Simulation summary

InGa4P2Sb3 (R3m), at 1 GPa / HSE / volume 26.1 Å³ per atom
CTiV (P3m1), 1 + 1 superlattice / GGA-PBEsol / volume 11.6 Å³ per atom
MgCdGe4 (P2/m) / HSEsol+SOC / volume 21.2 Å³ per atom
sphalerite (ZnS) / MS-PBEl / volume 20.2 Å³ per atom [observed: volume = 19.09 Å³/atom (diffraction)]
YAu2Zn3 (P6/mmm) / r²SCAN / volume 17.9 Å³ per atom
AgCuTl2S4 (I-42m), +2.4% biaxial strain in the (001) plane / GGA-PBEsol / volume 23.5 Å³ per atom
Cd4MgSe2Te3 (Imm2) / HSE / volume 32.4 Å³ per atom
Ti5WGa2 (I4/mmm) / r²SCAN / volume 16.0 Å³ per atom
ZrS2 (R-3m), -0.5% biaxial strain in the (0001) plane / PET-OMAD-S+D3(BJ) (machine-learned potential) / volume 20.5 Å³ per atom
Zr4S2Se5Te (P3m1) / r²SCAN+rVV10 / volume 25.6 Å³ per atom
SnGe2 (P-3m1) / r²SCAN / volume 26.8 Å³ per atom
MgCd3Te4 (P-4m2) / PET-OMAD-S+D3(BJ) (machine-learned potential) / volume 32.7 Å³ per atom
TaPd2 (Immm), -2.25% biaxial strain in the (100) plane / SCAN+rVV10 / volume 15.1 Å³ per atom [observed: unstrained TaPd2 (Immm): volume = 15.36 Å³/atom (diffraction)]
cubic spinel CdIn2O4, +0.5% uniaxial strain along [001] / HSE / volume 13.9 Å³ per atom [observed: unstrained CdIn2O4 (Fd-3m): volume = 13.75 Å³/atom (diffraction)]
Be5Sc (P6/mmm) / HSE / volume 10.4 Å³ per atom
Ba2MgS3 (Immm) / GGA-PBEsol / volume 27.0 Å³ per atom